[DFT (PBEsol)] beta-Si3N4 (P63/m), at 10 GPa: lowest optical phonon at the zone centre (negative if imaginary) = 165.3 cm⁻¹, mean electronic relative permittivity = 4.257; vs observed: Si3N4 (P63/m) at ambient pressure: electronic permittivity = 4
[DFT (PBE)] trigonal GeZnO2 (P3m1, no. 156): lowest optical phonon at the zone centre (negative if imaginary) = 47.27 cm⁻¹
[DFT (PBE)] YLuO3 (R32): lowest optical phonon at the zone centre (negative if imaginary) = 125.2 cm⁻¹
[DFT-LDA] MoS2, nanosheet, in the unit cell of MoSe2: lowest optical phonon at the zone centre (negative if imaginary) = 276.7 cm⁻¹